formula; space group; system; experiment; method; remark; result
Mg3NiO4; Pm-3m; -; -; r2SCAN+U, Reuss's bound at 300 K; -; Reuss-averaged bulk modulus at 300 K from r2SCAN with a Hubbard U correction 168.6 GPa
ordered Sr0.2Ca0.8O; I4/m; carriers: electrons; -; a model fitted to full electron-phonon transport (PBEsol, on bands fitted to HSE06's); -; optimal orientation-averaged n-type S²σ from a model fitted to full e-ph matrix elements 8.7 μW/(cm K²)
TiSn3O8; Immm; (011) surface; -; r2SCAN; -; E_surf 1.3 J m-2
9R-barium manganite; -; -; -; Boltzmann equation in r2SCAN+U; without scattering by spins; "κL,max/κL,min at 300 K from the r²SCAN+U phonon BTE 1.20; lattice thermal conductivity along the least conductive direction at 300 K (BTE, r2SCAN+U) 5.94 W/mK; directionally averaged κL at 300 K (BTE, r2SCAN+U) 6.34 W/mK; average lattice thermal conductivity at 300 K for a grain size of 20 nm (r2SCAN+U) 2.94 W/mK"
Er3GaS6; Cmc21; -; -; r2SCAN+rVV10; -; "lattice thermal conductivity κa at 300 K from r2SCAN BTE calculations 4.20 W/mK; κph(300 K) parallel to b from the Peierls–Boltzmann equation at the r²SCAN level 3.02 W/mK; c-axis κ_lat at 300 K from first-principles Boltzmann transport (r²SCAN) 4.30 W/mK; phonon mean free path at 50% cumulative lattice thermal conductivity at 300 K (BTE, r2SCAN) 78.1 nm; mean κ_lat at 300 K with no phonon–isotope scattering (r2SCAN phonon BTE) 3.85 W/mK; four-phonon scattering fraction for heat-carrying modes at 300 K from the Boltzmann transport equation with r2SCAN 4.7 %"
LiBa2Ir; R3m; -; -; r2SCAN+rVV10; -; calculated electronic band gap 0.0 eV
Zr2NiSi(111); Amm2; -; -; r2SCAN; -; E_surf 1.7 J m-2
chalcopyrite cadmium silicon arsenide; -; -; -; Boltzmann equation in r2SCAN; -; "relative coherence contribution to the lattice thermal conductivity at 300 K (BTE, r2SCAN) 1.52 %; highest-to-lowest directional ratio of lattice thermal conductivity κl at 300 K obtained by solving the BTE with r2SCAN force constants 1.11; lowest directional κL at 300 K (r2SCAN, phonon BTE) 7.14 W/mK; r2SCAN Boltzmann-equation mean phonon linewidth relative to frequency at 300 K 0.99 %; mean κ_lat at T = 300 K obtained by solving the phonon Boltzmann equation with r2SCAN force constants 7.66 W/mK"
CdGe2O5; P-1; -; -; G0W0@r2SCAN; -; calculated smallest vertical QP gap minus fundamental QP gap (G₀W₀ without e–h interaction) 0.19 eV
AgZnGaSe3; Cm; -; -; phonons at Γ and the response to a field (r2SCAN); -; "relative permittivity εr (static, AMSET input) 10.5; ħω_po 28 meV"
CaCu2Si2(112); I4/mmm; -; -; PBEsol; -; E_surf 1.3 J m-2
double perovskite Ca2NiWO6; -; -; -; HSE06, on the structure from r2SCAN+U, of the electrons alone, at long wavelengths; -; "HSE06 refractive index 2.097; HSE06 birefringence 0.022"
Ni5(SO3)4Br2; P-1; gap: HSE06, wavelength: 193, period: 100, width: 30, height: 150; -; Meep, on r2SCAN+U with the gap of HSE06; -; "WGP ER (λ = 193 nm) 6.9 dB; transmittance of the wire-grid polariser at a wavelength of 193 nm 65 %"
LiGaGe-type lithium zinc antimonide; -; -; -; Boltzmann equation in r2SCAN; -; "relative coherence contribution to the lattice thermal conductivity at 300 K (BTE, r2SCAN) 9.11 %; highest-to-lowest directional ratio of lattice thermal conductivity κl at 300 K obtained by solving the BTE with r2SCAN force constants 1.20; lowest directional κL at 300 K (r2SCAN, phonon BTE) 1.98 W/mK; r2SCAN Boltzmann-equation mean phonon linewidth relative to frequency at 300 K 6.21 %; lattice thermal conductivity (κxx + κyy + κzz)/3 at 300 K in r2SCAN 2.11 W/mK"
Fe2NiB(101); I-4; -; -; r2SCAN; -; E_surf 2.6 J m-2
Mn3Al2B2; P2/m; -; -; r2SCAN; -; cell volume per atom 11 Å³/atom
Ca2UO5 (dicalcium uranate); P21/c; -; -; r2SCAN; -; calculated smallest direct band-gap energy Eg,dir 2.41 eV
TiV2O4; P-1; -; -; r2SCAN+U; -; "density ρ 4.75 g cm⁻³; energy above the lowest-energy combination of other phases 51 meV/atom"
MgB4; Pnma; (001) surface; -; r2SCAN+rVV10; -; E_surf 2.7 J m-2
FeCoB; Fmmm; -; -; r2SCAN, for the best-conducting or the mean polarisation; above a zero of ε1 at 2.13 eV that is too damped to count; lowest plasmon energy (best-conducting or mean polarization) 23.77 eV
AgZn2InTe4; I-42m; -; -; perturbation theory (r2SCAN); -; ion-clamped dielectric constant passed to AMSET 8.7
CsCl-type LiAg; Pm-3m; (211) surface; -; r2SCAN; -; E_surf 0.8 J m-2
Y2Os5P2; P4/mmm; -; -; PBEsol; -; cell volume per atom 16 Å³/atom
Cu2MgSiS4; I-42m; -; "Cu2MgSiS4 (phase not stated): density = 3.392 g/cm³ (X-ray density, orthorhombic); Cu2MgSiS4 (Pmn21): band gap = 3.2 eV (powder, UV/Vis/NIR diffuse reflectance)"; r2SCANh; -; "calculated smallest direct band-gap energy Eg,dir 2.88 eV; density ρ 3.43 g cm⁻³; energy above the lowest-energy combination of other phases -17 meV/atom"